Computed values

## CuAu-ordered copper indium telluride (P-4m2, no. 115)
PBEsol results
Hill shear modulus: 20.25 GPa
polycrystalline Young's modulus (Hill): 53.65 GPa
elastic stiffness constant C11: 82.34 GPa
elastic stiffness constant C12: 27.69 GPa
elastic stiffness constant C13: 42.57 GPa
elastic stiffness constant C33: 68.79 GPa
expt.: CuInTe2 (chalcopyrite, I-42d): Young's modulus = 64 GPa (ultrasound)

## SrCaS2O8 (P-3m1, no. 164)
PBEsol results
min. optical phonon freq. at Γ (imag. as negative): -59.78 cm⁻¹
direction-averaged optical dielectric constant: 2.551
long-wavelength index of refraction (isotropic average): 1.597
double refraction (ne − no): -0.021

## Cs3KAuCl3 (P4/mmm)
BEEF-vdW results
vt (polycrystal): 1.315 km/s
elastic-constant Debye temperature TD: 122.6 K

## In3Ge (I4/mmm, no. 139), at the lattice parameters of In3Sn
PBEsol results
calculated bandgap energy: 0.00 eV

## BiSeCl (P63mc)
LDA results
calculated bandgap energy: 1.16 eV

## Ti3Ru3IrRh2Al3 (Imm2, no. 44)
PBEsol results
Hill shear modulus: 131.9 GPa
polycrystalline Young's modulus (Hill): 332.9 GPa
highest zone-center phonon frequency of the computed cell: 367.0 cm⁻¹
alloy formation enthalpy from the F-43m parent compounds TiRuRhAl and TiRuIrAl: 0.397 meV atom⁻¹
Poisson's ratio (Hill): 0.262
polycrystalline longitudinal sound velocity: 6.611 km/s

## TaMo3 (P2/m, no. 10)
optB88-vdW results
DOS within ~0.2 eV of EF: 0.479 states/eV per atom
average Fermi velocity: 7.072 10⁵ m/s

## TaPdGe (P-6m2, no. 187)
PET-OMat-S (machine-learned potential) results
incompressibility: 181 GPa

## Hf4Ge3C (Pm-3m, no. 221)
PET-OMAD-S (machine-learned potential) results
Hill shear modulus: 79.06 GPa
polycrystalline Young's modulus (Hill): 199.4 GPa
highest zone-center phonon frequency of the computed cell: 273.1 cm⁻¹
Poisson's ratio (Hill): 0.261
polycrystalline longitudinal sound velocity: 4.684 km/s
vt (polycrystal): 2.663 km/s

## Ru3PdAl4 (Pmmm)
WC results
remark: doubtful: it includes the strain energy of another functional's geometry
enthalpy of formation: -0.76 eV atom⁻¹

## CrRh4 (I4/mmm, no. 139)
r²SCAN results
enthalpy of formation: 0.01 eV atom⁻¹

## TiTaPd2Si2 (Amm2, no. 38), at the lattice parameters of TiTaNi2Si2
TM results
DOS within ~0.2 eV of EF: 0.589 states/eV per atom

## C (Fd-3m)
PBEsol results
calculated bandgap energy: 4.03 eV
expt.: band gap = 5.5 eV (diamond, 298 K)

## Ga2Sc2AlN5 (R3m), at 3 GPa
PBEsol results
ε(0): 44.6

## GeSbSe3 (R-3, no. 148)
LDA results
elastic stiffness constant C44: 15.31 GPa
highest zone-center phonon frequency of the computed cell: 313.9 cm⁻¹
Poisson's ratio (Hill): 0.275

## LiCu2SbS4 (I-42m, no. 121)
RPA@r2SCAN results
alloy formation enthalpy from the I-42m parent compounds Cu3SbS4 and Li3SbS4: -6.314 meV atom⁻¹

## TlK4CuO2S (P4/mmm, no. 123)
HISS+SOC results
calculated bandgap energy: 2.48 eV

## Sr3Ca3SnS8 (R-3m, no. 166), +1.5% strain applied along the [11-20] axis
HSE06 results
calculated direct gap Eg,dir: 2.073 eV

## cubic spinel MgV2O4, -0.8% strain applied along the [001] axis
SevenNet-0 (machine-learned potential) results
remark: not the ground state
E_strain: -0.020 meV atom⁻¹
uniaxial stress σ (positive in tension): 0.043 GPa

## SrSn5 (P6/mmm, no. 191), at the lattice parameters of SrIn5
r²SCAN results
min. optical phonon freq. at Γ (imag. as negative): 18.50 cm⁻¹

## Si2CGe (Pmm2, no. 25), -1.5% strain applied along the [010] axis
LDA results
DOS within ~0.2 eV of EF: 0.148 states/eV per atom

## CaCu2Si (P63/mmc, no. 194)
PET-MAD-S 1.6 (machine-learned potential) results
incompressibility: 72 GPa

## CsLiZnO2 (I-4m2, no. 119)
MACE-MPA-0+D3(BJ) (machine-learned potential) results
enthalpy of formation: -1.67 eV atom⁻¹

## Sr2Ta2O7 (Cmcm), at 10 GPa
HSE06 results
calculated bandgap energy: 4.37 eV
expt.: Sr2Ta2O7 (Cmcm) at ambient pressure: band gap = 4.6 eV

## InGaAlP3 (Imm2, no. 44)
LMBJ results
calculated direct gap Eg,dir: 2.314 eV

## AlBN2 (Pc, no. 7), +1% strain applied along the [001] axis
r2SCAN+rVV10 results
E_strain: 1.402 meV atom⁻¹
uniaxial stress σ (positive in tension): 5.311 GPa

## V2MoRu (P4/mmm)
r²SCAN results
elastic-constant Debye temperature TD: 507.4 K

## Tl2SeSO5 (P1, no. 1)
PBEsol results
average volume per atom: 18.8 Å³/atom

## BaAu2Bi2 (P21/m)
PBEsol results
DOS within ~0.2 eV of EF: 0.326 states/eV per atom

## manganese metasilicate (Pmma, no. 51)
B1WC results
remark: not the ground state
calculated bandgap energy: 2.25 eV

## Al3VO4Cl4 (Fmm2, no. 42)
r2SCAN+D3(BJ) results
min. optical phonon freq. at Γ (imag. as negative): 112.9 cm⁻¹

## TiRhCuSn (F-43m, no. 216)
PBEsol results
remark: doubtful: the gap is so narrow that the bands may be crossed or inverted
calculated direct gap Eg,dir: 1.013 eV